DFT results

Cu2Be3O4 (space group R-3m) by r2SCAN+U => shear modulus μ 70 GPa, Young's modulus 181 GPa
strontium gold antimonide (Sr2AuSb) (space group Fm-3m), temperature: 300, bands: hse06, carriers: electrons, doping: 19 by r2SCAN's bands fitted to HSE06's (with spin-orbit coupling) => bandgap of the input band structure (HSE06 with SOC) 0.70 eV
beryllium sulfide (BeS2) (space group Pa-3), (210) face by DFT-r2SCAN => E_vac − E_VBM 5.98 eV
vanadium iridium silicide (V6IrSi) (space group Pm-3), (210) face by DFT-r2SCAN => surface energy σ 2.82 J/m²
cadmium aluminum oxide (CdAl2O4) (space group Pnma) by DFT-r2SCAN => ΔHf -2.67 eV/atom; vs measured: CdAl2O4 (Fd-3m): formation enthalpy -1917 kJ/mol (298 K, Kubaschewski's thermochemical tables)
K2TaNbO6 (space group R3m) by DD-RSH-CAM with spin-orbit coupling => calculated band gap 4.47 eV; vs measured: KTa0.5Nb0.5O3 (alloy): band gap 3.6 eV
Ti3B2N2 (space group R-3m) by DFT-r2SCAN => bulk modulus 279 GPa
barium silicide (BaSi2) (space group I41/amd) by DFT-r2SCAN => shear modulus μ 18 GPa, Young's modulus 48 GPa
iron aluminum silicide (Fe5AlSi4) (space group P4/mmm) by DFT-r2SCAN => shear modulus μ 158 GPa, Young's modulus 393 GPa
Cs4Pr2Se3S4 (space group P2), gap: HSE06, wavelength: 589, thickness: 500 by r2SCAN with independent particles and HSE06's gap, at long wavelengths => long-wavelength refractive index (IPA) 2.21, independent-particle birefringence Δn in the long-wavelength limit 0.337
KBaBiUO7 (space group Imma), temperature: 900, bands: hse06, carriers: electrons, doping: 19 by strained cells' levels (r2SCAN, without spin-orbit coupling) => deformation potential Ξ of the conduction band 3.4 eV
chalcopyrite CdSnAs2 (space group I-42d) by r2SCAN+rVV10 => density 5.65 g/cm3, E_compound − E_competing phases -52 meV atom⁻¹, E_coh per atom 2.91 eV/atom, DOS at the Fermi level 0.00 per eV per atom; vs measured: density 5.72 g/cm³ (chalcopyrite)
Sc2InP (space group P63/mmc), (10-10) surface by DFT-r2SCAN => WF 3.53 eV
scandium molybdenum boride (Sc2MoB5) (space group Cmcm), (151) face by DFT-r2SCAN => surface energy σ 2.53 J/m²
silver copper gold oxide (Ag2Cu9AuO6) (space group P-3m1) by r2SCAN+U => magnetization M 0.00 μB per atom
intermetallic Nb3Mo2Ru2Ga2 (space group I4/mmm), spin-orbit: if heavy by phonons alone in r2SCAN, at 300 K => ρph(300 K) from r2SCAN with any SOC correction 28.19 μΩ-cm, conduction-electron mean free path at 300 K calculated with r2SCAN plus any correction for spin-orbit interaction 8.1 nm